DFT results

formula, symmetry, system, observed, functional, computed widest gap near the Fermi level [eV], computed gap between filled and empty levels [eV]
zircon (ZrSiO4), -, "substitutional Se on the Si site, 1 in 6", undoped ZrSiO4 (I41/amd): band gap = 7.1 eV (estimate from synchrotron-excited luminescence spectra), HLE17, 3.487, 3.487
SnBr2, "P6_3/m, no. 176", "neutral interstitial Br, 36-atom cell", "undoped SnBr2 (Pnma): band gap = 3.4 eV (powder, 300 K, diffuse reflectance)", rVV10, 1.989, 0.000